First-principles data

Al₃Ga₃P₄As₂ [P3m1] by r²SCAN -> compression modulus 85 GPa
Mn₂RuAl₃ [P4/mmm] by LDA (VWN) -> net magnetic moment μ 0.7 μB/atom
BaRhCoP₂ [I4̄m2] by SevenNet-0 (machine-learned potential) -> minimum optical phonon frequency ω_min at the Γ point (imaginary modes negative) 57.06 cm⁻¹
ZrTaGa₄Al₆ [I4̄2m] by optB88-vdW -> average DOS within approximately ±0.4 eV of the Fermi level 0.395 states/eV per atom, maximum zone-centre phonon frequency ω_max of the modelled cell 320.1 cm⁻¹
Lu₃RhNi₂ [P4/mmm] by r²SCAN+rVV10 -> ΔHf -0.6 eV/atom
BaPtAl₂ [R3m] by MS2 -> ΔHf -0.7 eV/atom
La₂ScAu [P4mm] by GGA-PBEsol -> minimum optical phonon frequency ω_min at the Γ point (imaginary modes negative) 57.86 cm⁻¹
CdZn₂S₃ [Cc] by HSE12 -> calculated Eg 3.1 eV
KHg₂InSe₄ [I222] by vdW-DF3-opt2 -> effective mass of electrons 0.25 m_0
ZnSiAs₂ [R3m] by r²SCAN -> ρ_calc 4.638 g/cm^3, average nearest-neighbour interatomic distance 2.355 Å, lattice constant a 3.956 Å, unit cell dimension c 19.28 Å, average of the 4 shortest interatomic distances from the Si site 2.435 Å [observed: ZnSiAs2 (chalcopyrite, I-42d): density = 4.7 g/cm³]
GaGeTe [C2/m] by BEEF-vdW -> average volume per atom 30 A^3/atom
AuPd₂Sn [P4/mmm] by N12 (remark: doubtful: it relaxed to a cell whose proportions differ from the given one's by over 8%) -> ΔHf -0.5 eV/atom
Cr₃W₅ [Im3̄m] by r²SCAN -> average DOS within approximately ±0.2 eV of the Fermi level 0.484 states/eV per atom
ordered ZnS₀.₇₅Te₀.₂₅ [R3m], uniaxial [0001] strain of -3% by r²SCAN -> E_strained − E_unstrained 6.950 meV per atom, σ (uniaxial, tension positive) -3.380 GPa
Ge₃N₂O₃ [Cmcm] by r²SCAN -> calculated Eg 2.4 eV
RuSi [Pnma] by r²SCAN -> ΔHf -0.6 eV/atom [observed: RuSi (phase not stated): formation enthalpy = -84.5 kJ/mol (298 K)]
GdCo3Pt2 [P6/mmm] by HISS -> average volume per atom 17 A^3/atom
Ti₂WRu [Fm3̄m] by GGA-PBEsol (remark: without LO-TO splitting) -> maximum zone-center phonon frequency (no LO-TO splitting) 280 cm⁻¹
rhombohedral BaTiO₃, (0001) in-plane biaxial strain of +0.8% by r²SCAN (remark: without LO-TO splitting) -> maximum zone-center phonon frequency (no LO-TO splitting) 539 cm⁻¹ [observed: unstrained BaTiO3 (R3m): highest zone-centre phonon = 522 cm⁻¹ (single crystal, Raman scattering)]
Sn₄PbGeSi₂ [Cm] by MACE-MPA-0 (machine-learned potential) -> Hill shear modulus 15.26 GPa, E_VRH 41.04 GPa, maximum zone-centre phonon frequency ω_max of the modelled cell 308.3 cm⁻¹, mixing energy relative to Sn₂GeSi and Sn₂PbSi in the C2/m structure 2.301 meV per atom, ν_VRH 0.344, polycrystalline longitudinal sound velocity 3.381 km/s
Rh2ZnAl [Fm-3m] by MACE-MPA-0 (machine-learned potential) -> minimum optical phonon frequency ω_min at the Γ point (imaginary modes negative) 185.4 cm⁻¹
Sn2CuIn [P4/mmm] by r²SCAN -> c-axis resistivity–mean free path product 8.828 10⁻¹⁶ Ω m²
Cd₃SSeTe [Cm] by GGA-PBEsol -> average volume per atom 29 A^3/atom
CuMn₂InS₄ [I4̄2m] by r²SCAN -> minimum optical phonon frequency ω_min at the Γ point (imaginary modes negative) 77.56 cm⁻¹
NiSi₂ [Pnnm] by PBEsol+DMFT -> maximum PM-phase persistent d-shell moment 0.013 Bohr magnetons, largest equal-time local magnetic moment of any d shell 0.975 Bohr magnetons, quasiparticle mass enhancement 1/Z 1.067
Rb₂Mg₂PBi [P4mm] by PET-MAD-S 1.6 (machine-learned potential) (remark: without LO-TO splitting) -> maximum zone-center phonon frequency (no LO-TO splitting) 290 cm⁻¹
HfRh2Cu [P4/mmm] by LDA -> average DOS within approximately ±0.2 eV of the Fermi level 0.836 states/eV per atom, mean magnitude of the group velocity on the Fermi surface 2.995 10⁵ m/s
SrAg [Pm-3m] by GGA-PBEsol -> average DOS within approximately ±0.2 eV of the Fermi level 0.787 states/eV per atom, mean magnitude of the group velocity on the Fermi surface 6.124 10⁵ m/s, polarization-averaged intraband plasma energy 5.775 eV, product of resistivity and electron mean free path, averaged over directions 10.62 10⁻¹⁶ Ω m²
Ga4N2PAs [I-42m] by GGA-PBEsol -> average volume per atom 16 A^3/atom
Co₂NiGe₃ [C2/m] by PET-OMat-S (machine-learned potential) -> average volume per atom 13 A^3/atom
LaAgOSe [P4/nmm], uniaxial [001] strain of -2% by GGA-PBEsol (remark: doubtful) -> static dielectric constant κ 22
NaAuF4 [I4/mcm] by HLE17 -> calculated minimum direct energy gap 2.573 eV